Sn2(PO4)Cl (space group Cmcm) / r²SCAN+rVV10 / volume: 17 Å³ per atom; vs observed: Sn2(PO4)Cl (Ama2): volume = 17.37 Å³/atom (diffraction)
CrMn3Al2B4 (space group Pmm2) / r2SCAN / volume: 9 Å³ per atom
Sr₃NiZn₂Sb₄ (space group P1̄, triclinic) / r2SCAN / volume: 28 Å³ per atom
GeRuO₄ (space group P4̄2₁m, tetragonal) / r2SCAN / volume: 10 Å³ per atom
CuSnOF₇ (space group P1̄, triclinic) / r²SCAN+rVV10 / volume: 13 Å³ per atom
Cu2MgO4 (space group I41/amd) / r2SCAN / volume: 11 Å³ per atom
Ag₃ZnO₂ (space group Pc, monoclinic) / r2SCAN / volume: 14 Å³ per atom
Zn3WO5 (space group P-62m) / r2SCAN / volume: 12 Å³ per atom
Li₂NbN₂F (space group P3̄m1, trigonal) / r2SCAN / volume: 10 Å³ per atom
ruthenium trioxide (space group P1̄, triclinic) / r²SCAN+rVV10 / volume: 12 Å³ per atom
SrLa₂MnO₆ (space group Pc, monoclinic) / r²SCAN+U / volume: 14 Å³ per atom
RaAt₂ (space group Fm3̄m, cubic) / r2SCAN / volume: 55 Å³ per atom